zirconium aluminum gallium phosphide Zr6AlGaP (#174) by PBEsol → formation energy from the elements -0.70 eV atom⁻¹
CH2N4 (P1) by RPA@r2SCAN → formation energy from the elements 0.32 eV atom⁻¹ [experiment: formation enthalpy 236 kJ/mol (quoted from the NIST WebBook)]
magnesium cadmium mercury telluride MgCd2Hg2Te5 (#44) by PET-OMat-S (machine-learned potential) → formation energy from the elements -0.42 eV atom⁻¹
PdTeSe (#164) by HSE06+D3(BJ) → formation energy from the elements -0.37 eV atom⁻¹